## Cu<sub>4</sub>LiY in F-43m
PBEsol results
lowest optical phonon at the zone centre (negative if imaginary): 125.9 cm⁻¹

## Mg<sub>3</sub>Se<sub>5</sub>TeZn<sub>3</sub> in C2/m
r2SCAN results
density: 5.268 g/cm³
mean distance to the nearest neighbour: 2.608 Å
lattice constant a: 12.42 Å
lattice constant b: 5.477 Å
lattice constant c: 7.801 Å
β of the conventional cell: 109.9 °

## Pt<sub>2</sub>S<sub>4</sub>Se<sub>2</sub>W in P3m1
RPA@r2SCAN results
formation energy: -0.42 eV per atom

## As<sub>3</sub>CuGe<sub>2</sub> in Cc
MACE-MPA-0 (machine-learned potential) results
lowest optical phonon at the zone centre (negative if imaginary): 44.96 cm⁻¹

## Cu<sub>2</sub>MgSe<sub>4</sub>Si in Pmn2<sub>1</sub>, -1% uniaxial strain along [010]
r2SCAN results
volume: 21.9 Å³ per atom
lab value: unstrained Cu2MgSe4Si (Pmn21): volume 21.98 Å³/atom (293 K, diffraction)

## Ag<sub>4</sub>Al<sub>3</sub>La in R-3m
PET-OMat-S (machine-learned potential) results
lowest optical phonon at the zone centre (negative if imaginary): 56.70 cm⁻¹

## Cu<sub>2</sub>In<sub>2</sub>Se<sub>5</sub>Zn in Cm, on the lattice of Cu2CdIn2Se5
MACE-MPA-0+D3(BJ) (machine-learned potential) results
bulk modulus: 47 GPa

## GeIn<sub>4</sub>S<sub>10</sub>Si in P1
r2SCAN results
lattice constant a: 7.298 Å
lattice constant b: 7.540 Å
lattice constant c: 10.07 Å
density: 3.262 g/cm³
mean distance to the nearest neighbour: 2.253 Å